DFT results

AuNiSe₂ in Amm2, No. 38, pressurized to 6 GPa by LAK (remark: doubtful: it relaxed to a cell whose proportions differ from the given one's by over 8%) => cell volume per atom 21.0 Å^3/atom
In₂AlAs₃ in P3m1, No. 156 by SevenNet-l3i5 (machine-learned potential) => cell volume per atom 27.6 Å^3/atom
AlB2-type CaSi₂ by LAK => cell volume per atom 20.2 Å^3/atom [experimental value: CaSi2 (P-3m1): volume = 22.25 Å³/atom (diffraction)]
Zr₃Ta₃Mo₂Si₄ in Amm2, No. 38 by DFT (r2SCAN) => cell volume per atom 16.7 Å^3/atom
RbK₇Co₂O₆ in C2/m, No. 12 by PBE+U => cell volume per atom 22.1 Å^3/atom
CoPdSi2 in P21, +0.5% biaxial strain in the (001) plane by DFT (PBE) => cell volume per atom 12.6 Å^3/atom
SiGe in P3̄m1, No. 164 by GFN1-xTB (tight binding) => cell volume per atom 23.2 Å^3/atom
AgAu₂In in F4̄3m, No. 216 by DFT (PBEsol) => cell volume per atom 17.9 Å^3/atom
AuCuSn2 in P-3m1 by DFT (PBE) => cell volume per atom 21.5 Å^3/atom
pyrite-type RuS₂, P1 starting geometry by PBE+D3(BJ) => cell volume per atom 14.6 Å^3/atom [experimental value: volume = 14.72 Å³/atom (diffraction)]
GdAl12Pb16 in I-43m by PBE+U => cell volume per atom 26.4 Å^3/atom
MgHfO₃ in R3m, No. 160 by MACE-MPA-0 (machine-learned potential) => cell volume per atom 14.1 Å^3/atom